DFT results

Q: What does r2SCAN+rVV10 give for InTiSBr5 in Pc?
A: The calculated band gap is 1.84 eV.

Task: estimate the DFT-r2SCAN result for CuBaN in P42/mmc.
Answer: volume 19.5 Å³/atom
Measurements on CuBaN (C2/c) find a volume of 20.67 Å³/atom (diffraction).